[HSE06] sodium cerium titanium sulfide (Na3Ce3TiS8) (R-3m): calculated minimum direct energy gap = 2.14 eV
[G0W0 from r2SCAN] ThOTe (P4/nmm), using the r²SCAN-relaxed structure (remark: it relaxed far from the starting structure): calculated minimum direct energy gap = 1.80 eV [expt.: optical gap 1.45 eV (at an unstated temperature, by optical absorption, on a single crystal)]
[G0W0 from r2SCAN] Ba2V4Te3O18 (C2/c), using the r²SCAN-relaxed structure: calculated minimum direct energy gap = 4.73 eV
[G0W0 from PBE] bowieite (Rh2S3), using the r²SCAN-relaxed structure: calculated minimum direct energy gap = 0.64 eV [expt.: band gap 0.8 eV (orthorhombic, thermal gap)]
[G0W0 from HSE06] stannite Cu2ZnGeSe4 (I-42m), on the r2SCAN structure: calculated minimum direct energy gap = 1.11 eV [expt.: Cu2ZnGeSe4 (I-4): band gap 1.38 eV (powder, diffuse reflectance)]
[GW (G0W0 from r2SCAN)] Ag3SbSe2S2 (C2): calculated minimum direct energy gap = 1.14 eV, calculated band gap with SOC = 1.14 eV, calculated spin-orbit-corrected direct band-gap energy = 1.14 eV
[GW (G0W0 from r2SCAN)] thallium vanadium oxide (TlVO3) (Pbcm): calculated minimum direct energy gap = 4.67 eV, calculated band gap with SOC = 4.57 eV, calculated spin-orbit-corrected direct band-gap energy = 4.65 eV
[GW (G0W0 from r2SCAN)] LaSiBO5 (P31): calculated minimum direct energy gap = 8.34 eV, calculated band gap with SOC = 8.28 eV, calculated spin-orbit-corrected direct band-gap energy = 8.28 eV
[GW (G0W0 from r2SCAN)] CaYO2(O2) (Cm): calculated minimum direct energy gap = 2.46 eV, calculated band gap with SOC = 2.38 eV
[r2SCAN+rVV10] potassium thallium osmium chloride (KTlOsCl6) (C2): calculated minimum direct energy gap = 0.54 eV, calculated band gap with SOC = 0.41 eV
[GW (G0W0 from HSE06)] CuSi2P3 (Imm2): calculated minimum direct energy gap = 0.52 eV
[G0W0 from PBE] Na3VB6O13 (P2_12_12_1), using the r²SCAN-relaxed structure: calculated minimum direct energy gap = 6.43 eV